formula, symmetry, system, method, remark, result, lab value
K2ZrO3, Pnma, -, DFT (PBEsol), -, ΔHf -2.55 eV/atom, -
AgLaOS (100) surface, P4/nmm, 16.4 Å film, DFT (PBE), -, computed energy band gap 1.12 eV, -
AlB2 (11-20) surface, P6/mmm, 9.0 Å film, rSCAN, doubtful: it includes the strain energy of another functional's geometry, surface energy σ 2.16 J/m2, -
InSbSe2Te, -, 2D sheet, PBE+D3, doubtful, ionization potential 5.10 eV, -
InBi2SbTe6, -, "neutral Bi vacancy defect (Vac_Bi) (site 2 of 2) in a sheet, 20-atom cell", DFT (PBEsol), -, height difference Δz between the highest and lowest atoms 7.655 Å; average outward displacement of the defect's nearest neighbors 0.012 Å; largest displacement magnitude among host-lattice atoms 1.658 Å, -
GaIn3N2As2, Pm, -, DFT (PBE), -, ΔHf 0.09 eV/atom, -
In2Cd3SiO8, Cm, -, DFT (PBE), -, mean atomic volume 13.7 Å³/atom, -
HfO2, Pca21, "(100) surface, 5.3 Å film", HSE03, -, EA 2.93 eV, HfO2 (phase not stated): electron affinity 2.7 eV
NbSiC2, P3m1, "substitutional Bi impurity at the Si site (Bi_Si) (site 2 of 3), 16.7% Bi", DFT (PBEsol), -, DOS within ~0.4 eV of EF 0.299 states/eV per atom, -
Cd4PbS5 (010) surface, C2/m, 5.8 Å film, DFT (r2SCAN), -, EA 4.67 eV, -
tetragonal TiPbO3, -, "neutral Pb antisite on the Ti site (Pb_Ti), 30-atom cell", DFT (PBEsol), -, average outward displacement of the defect's nearest neighbors 0.159 Å; largest displacement magnitude among host-lattice atoms 0.258 Å, -
AuAgI2, R3m, "(11-20) surface, 9.1 Å film", revPBE, "doubtful: the cells may differ in a second way, such as a distortion that only some of them made, so their differences needn't come from the stated change", computed min. direct gap 2.016 eV, -
CrTi2N3 (10-10) surface, P-3m1, 5.1 Å film, DFT (PBEsol), -, DOS within ~0.2 eV of EF 0.445 states/eV per atom; spin polarization ratio near the Fermi energy 27.81 %, -
Ag5PS4Cl2, Amm2, "substitutional Sb impurity at the S site (Sb_S) (4-fold site), 1 in 12", DFT (PBEsol), -, lattice parameter a 7.404 Å; cell length b 10.72 Å; unit-cell edge length c 6.375 Å; mean nearest-neighbor distance dNN of the dopant site 2.474 Å; relative change in volume per atom 2.740 %, -
Sn4GeSeTe4 (11-20) surface, R3m, 4.3 Å film, AM05, -, computed min. direct gap 0.841 eV, -
rocksalt CaS, -, -, hybrid DFT (HSE06), -, computed energy band gap 3.36 eV, band gap 4.5 eV